Simulation summary

TiPtSi [Pnma] was studied in GGA-PBEsol, where its length of lattice vector a equals 6.302 angstrom, its lattice parameter b equals 3.779 angstrom and its lattice constant c equals 7.326 angstrom. In experiments on TiPtSi (Pnma), a = 6.336, b = 3.802, c = 7.337 Å (powder XRD, on the paper's own axes).